First-principles data

crystal; space group; system; functional; remark; result; experimental value
Ta5CN4; P-6m2; neutral Ta vacancy (site 1 of 3), 40-atom cell, from the pure elements; r2SCAN-L; doubtful: it includes the strain energy of another functional's geometry; formation energy 3.69 eV; -
BaLa2O2; I4/mmm; (101) surface, 4.1 Å film; vdW-DF3-opt1; -; density of states within about 0.2 eV of the Fermi level 0.816 states/eV per atom; -
Sc4AsTe4; I4/m; -; DFT-HSE06; -; formation energy -1.39 eV/atom; -
Zr4MoIn3; P4/mmm; -; HSE12s; -; density of states within about 0.4 eV of the Fermi level 0.529 states/eV per atom; -
TiVO4(001) surface; C2/m; d_slab = 18.5 Å; DFT-r2SCAN; -; surface energy 0.79 J/m2; -
Ti2In3(110) surface; P4/m; d_slab = 9.5 Å; DFT-PBEsol; -; theoretical band gap 0.00 eV; -
CaZrIr2Al(100) surface; I-4m2; d_slab = 8.4 Å; DFT-HSE06; doubtful: it includes the strain energy of another functional's geometry; surface energy 1.43 J/m2; -
CsAg3Br6; P1; point defect V(Ag)^0 (6-fold site), 30 atoms per supercell; r2SCAN0; doubtful: a hybrid seldom loses a moment, so this one has probably kept a false state from its start; "theoretical widest gap near the Fermi level 3.118 eV; theoretical gap between filled and empty levels 0.000 eV; net spin moment of the cell 0.000 μB; largest spin moment on one atom 0.019 μB"; -
ordered Hf0.5Ti2.5N2; P-1; point defect V(Ti)^0 (site 3 of 3), 30 atoms per supercell; DFT-r2SCAN; -; density of states within about 0.4 eV of the Fermi level 0.526 states/eV per atom; -
Be3ZnTe2S2; Cmm2; -; WC; -; formation energy -0.60 eV/atom; -
Hf6C5; R-3m; point defect Nb(Hf) (site 2 of 3), on 1 of 18 sublattice sites; DFT-HSE06; doubtful: it includes the strain energy of another functional's geometry; substitution energy 0.70 eV; -
Y3RhAlIn2Ge2; Ama2; -; PET-OMAD-S (machine-learned potential); -; volume 20.6 Å³/atom; -
ordered AgIn0.5Ga0.5SeTe; C2; -; r2SCAN+rVV10; -; "theoretical widest gap near the Fermi level 0.615 eV; theoretical gap between filled and empty levels 0.615 eV"; -
rhombohedral Sb2Te3; R-3m; Ni substituting for Sb, 1 in 14; BEEF-vdW; doubtful: it includes the strain energy of another functional's geometry; substitution energy 0.93 eV; -
Y2PtIn(110) surface; P4/mmm; d_slab = 10.0 Å; DFT-r2SCAN; -; density of states within about 0.2 eV of the Fermi level 0.584 states/eV per atom; -
HfTaS3Se; Pm; 2D sheet, number of layers: 3; TM; -; density of states within about 0.2 eV of the Fermi level 0.383 states/eV per atom; -
W2Pt4Ni3; -; thin (100)-oriented layer, around 8 Å in thickness, indices relative to the ordered structure's axes, outermost Ni exchanged for Co; DFT-HSE06; -; "density of states within about 0.2 eV of the Fermi level 0.381 states/eV per atom; spin polarisation near the Fermi level -6.02 %; largest spin moment on one atom 2.129 μB"; -
Rh7Al3(110) surface; C2/m; d_slab = 7.8 Å; DFT-PBEsol; -; work function 4.80 eV; -
InAl2NAs2; -; thin (11-20)-oriented layer, around 8 Å in thickness, indices relative to the ordered structure's axes, outermost As exchanged for P; DFT (LDA); -; electron affinity 4.72 eV; -
NiPd7B4; Cm; -; optB88-vdW; -; density of states within about 0.4 eV of the Fermi level 0.288 states/eV per atom; -
Ru3Pd3Al5Ga; Cmm2; -; DFT-PBEsol; -; "density of states within about 0.4 eV of the Fermi level 0.248 states/eV per atom; energy of mixing from RuPdGa2 and RuPdAl2 in the P4/mmm structure -0.631 meV/atom"; -
InGaS3; P61; -; DD-RSH-CAM; -; "theoretical widest gap near the Fermi level 3.666 eV; theoretical gap between filled and empty levels 3.666 eV"; band gap = 2.73 eV (imaging spectroscopic ellipsometry)
HfNb3Mo2N6; P3m1; point defect O(N) (site 5 of 6), doped with 4.17% oxygen; r2SCAN-L; -; density of states within about 0.4 eV of the Fermi level 0.436 states/eV per atom; -
BaSi2; P6/mmm; Cs substituting for Ba, 12.5% Cs; MS2; -; density of states within about 0.4 eV of the Fermi level 0.436 states/eV per atom; -